DFT results

According to vdW-DF-cx, rock-salt HfN has an elastic modulus C44 of 118.1 GPa, a VRH Poisson's ratio of 0.262, an aggregate compressional wave velocity VP of 5.974 km s⁻¹, a transverse sound velocity vt of the polycrystalline aggregate of 3.394 km s⁻¹ and a Debye temperature ΘD from the average sound velocity of 496.8 K. As measured, HfN (Fm-3m) has a C44 of 150 GPa (rock salt), a Poisson's ratio of 0.25 (cubic) and a Debye temperature of 291 K (NaCl type, 298 K, diffraction, X-ray Debye-Waller factors).
At the PBE level, Mo4Cr2CN [P-3m1] (on the lattice of Ti4Cr2CN) (remark: doubtful) shows a D(E) averaged from about 0.2 eV below to about 0.2 eV above EF of 0.904 states/eV per atom.
According to PBE+D3(BJ), Ga2TeSe [P3m1] (under 6 GPa pressure) has a cell length a of 3.800 angstrom, a unit-cell parameter c of 30.46 angstrom, a density of 6.031 g/cm3, a mean distance to the closest neighbouring atom of 2.456 angstrom, a shortest Ga–X distance (X in the first shell) of 2.373 angstrom and a longest Ga–neighbour distance in the first coordination sphere of 2.587 angstrom.
At the HSE06@PBE level, GeSi2O6 [C222] shows a theoretical min. direct gap of 6.605 eV.
At the PBEsol level, C11b TaNi2 (under 10 GPa pressure) shows a cell length a of 3.092 angstrom, a unit-cell parameter c of 7.707 angstrom, a density of 13.45 g/cm3, a mean distance to the closest neighbouring atom of 2.532 angstrom, a shortest Ta–X distance (X in the first shell) of 2.539 angstrom and a longest Ta–neighbour distance in the first coordination sphere of 2.562 angstrom. In the lab, TaNi2 (I4/mmm) at ambient pressure shows a = 3.16, c = 7.95 Å (diffraction).
According to HSE06@PBE, B2AsSb [R3m] has a theoretical min. direct gap of 2.173 eV.
At the PBE level, PdNi [R-3m] (under biaxial strain of +1.5% in the (0001) plane) shows a cell length a of 2.739 angstrom, a unit-cell parameter c of 12.57 angstrom, a density of 10.07 g/cm3, a mean distance to the closest neighbouring atom of 2.625 angstrom, a shortest Pd–X distance (X in the first shell) of 2.625 angstrom and a longest Pd–neighbour distance in the first coordination sphere of 2.739 angstrom.
At the PET-OMAD-S+D3(BJ) (machine-learned potential) level, As2SeTe2 [R-3m] shows a bulk elastic modulus of 54 GPa.
According to PBEsol+D3(BJ), RbCdBr3 [P6_3mc] has a theoretical Eg of 2.66 eV.
At the PBEsol level, a 2D slab of Bi2Te2Se shows a theoretical Eg of 0.82 eV.
At the LAK level, TaNbMo2Co12 [P-6m2] (under biaxial strain of +1% in the (0001) plane) (remark: doubtful) shows a theoretical Eg of 0.00 eV.
According to PBEsol, marcasite-type RuTe2 [Pnnm] has an average volume per atom of 22.5 A^3/atom. When RuTe2 (Pnnm) is measured, the volume is 22.66 Å³/atom (diffraction).
At the rVV10 level, WNbS2Te2 [P3m1] (lattice parameters set to WVS2Te2 values) shows a density of states at the Fermi level of 1.018 states/eV per atom.
At the PW91 level, InGaPSb [P3m1] shows a D(E) averaged from about 0.2 eV below to about 0.2 eV above EF of 0.158 states/eV per atom.
At the PBEsol level, TiNiCo2Si2 [P2_1/c] (+2.4% shear, axes [100] and [010]) shows a theoretical Eg of 0.00 eV.
At the r2SCAN level, Ba2HfPbO6 [P4/mmm] shows an average volume per atom of 15.1 A^3/atom.
According to PBEsol, Sr2ZrTiO6 [Pmm2] has a total-energy difference E − E_P4/mmm of -0.20 meV atom⁻¹.
At the optB88-vdW level, PbGe3S4 [Pm] shows an average volume per atom of 23.9 A^3/atom.
At the PET-OMat-S (machine-learned potential) level, B2 AgCl shows a total-energy difference E − E_Cmcm of 105.9 meV atom⁻¹.
At the CHGNet 0.3.0 (machine-learned potential) level, BaPbSn2O6 [Pmm2] (under 16 GPa pressure) shows an average volume per atom of 13.2 A^3/atom.
According to PBEsol, SnBi2Te4 [I-4m2] has an E_form of -0.11 eV/atom. Experimentally, SnBi2Te4 (R-3m) has a formation enthalpy of -170.5 kJ/mol (298 K, EMF).
At the MS2 level, GeSb2S4 [R3m] shows a theoretical Eg of 0.19 eV.
According to HSE06@PBE, MgAg2SiS4 [I-4] has a theoretical Eg of 2.96 eV.
According to WC, FeCo2NiB2 [Cm] has a D(E) averaged from about 0.2 eV below to about 0.2 eV above EF of 1.054 states/eV per atom, a spin polarization near EF of -44.76 % and a maximum site-projected spin moment of 1.828 μB.
According to PBE, V2CrB [Pnma] has a magnetization M of 0.00 Bohr magnetons per atom.
At the PBE level, SnSe2 [I-42d] (lattice parameters set to GeSe2 values) (remark: without LO-TO splitting) shows a maximum zone-center phonon frequency (no LO-TO splitting) of 247 cm⁻¹.
At the PBEsol level, TaW2CN2 [P-6m2] shows a bulk elastic modulus of 394 GPa.
According to PBE, Ge3SSeTe [P3m1] (under biaxial strain of -0.75% in the (11-20) plane) has an average volume per atom of 23.9 A^3/atom.
According to PBE+U, CoTeVO6 [P4_2nm] has an average volume per atom of 11.0 A^3/atom.
According to PBEsol, BaPd2PAs [P4/mmm] (+3% biaxial strain in the (001) plane, other dimensions held) has a mean distance to the closest neighbouring atom of 2.681 angstrom, a shortest As–X distance (X in the first shell) of 2.561 angstrom and a longest As–neighbour distance in the first coordination sphere of 2.634 angstrom.
According to HSE03, SnGe [F-43m] has a theoretical Eg of 0.00 eV.
At the PET-MAD-S 1.6 (machine-learned potential) level, a 2D slab of WReO6 (strained +1.2% along both in-plane axes) (remark: without LO-TO splitting) shows a maximum zone-center phonon frequency (no LO-TO splitting) of 1048 cm⁻¹.